1. trigonal Sc3Ga2AlN6 (P3m1), -1.5% (0001) biaxial strain: PBE a-axis lattice constant 3.308 angstrom, unit-cell parameter c 16.20 angstrom, density 4.166 g/cc, average nearest-neighbor distance 1.988 angstrom, min. N–1NN distance 1.912 angstrom, distance from nitrogen to the furthest atom in its first coordination sphere 2.152 angstrom
2. MoReS2Se2 (P-6m2): r²SCAN (remark: doubtful: it includes the strain energy of another functional's geometry) ΔHf -0.52 eV/atom
3. HfPtSe10, free-standing 2D crystal, in the HfZrSe10 lattice: HSE06 theoretical band gap Eg 0.00 eV
4. orthorhombic Mg2Hg3Te5 (Imm2), strained +2.25% in shear between [100] and [010]: PBE0@PBE theoretical band gap Eg 1.73 eV
5. zinc-blende AlP (F-43m), (110)-plane biaxial strain: +2.4%, cell clamped out of plane: GFN1-xTB (tight binding) (remark: without LO-TO splitting) top zone-centre optical mode 346 1/cm; vs measured: unstrained AlP (sphalerite, F-43m): zone-centre TO phonon 439 cm⁻¹ (298 K)
6. Zn4GeSiO8 (I-4), +2% uniaxial strain along [110]: r²SCAN theoretical band gap Eg 2.94 eV
7. W3ZrSe8 (Pmm2): GFN1-xTB (tight binding) density of electronic states g(E) within roughly 0.4 eV on either side of the Fermi level 0.314 states/eV per atom
8. orthorhombic B3PAsSb (Imm2): HSE06 theoretical band gap Eg 1.20 eV
9. C54 TiSi2, +0.5% (001) biaxial strain: PBE distance from silicon to the furthest atom in its first coordination sphere 2.817 angstrom, ε⊥ (normal to the (001) plane) -0.124 %
10. Mo2Te3S, sheet, +2.4% biaxial strain in its plane: LDA min. optical phonon freq. at Γ (imag. as negative) 84.34 1/cm
11. GaAl2N3 (P3m1): GW (G0W0 from PBE) theoretical band gap Eg 4.18 eV; vs measured: GaAl2N3 (alloy, P63mc): band gap 4.87 eV (film, optical transmittance and reflectance)
12. tetragonal Pt2GeSi (P4/mmm), in the Ru2GeSi lattice: PBE density of electronic states g(E) within roughly 0.2 eV on either side of the Fermi level 0.331 states/eV per atom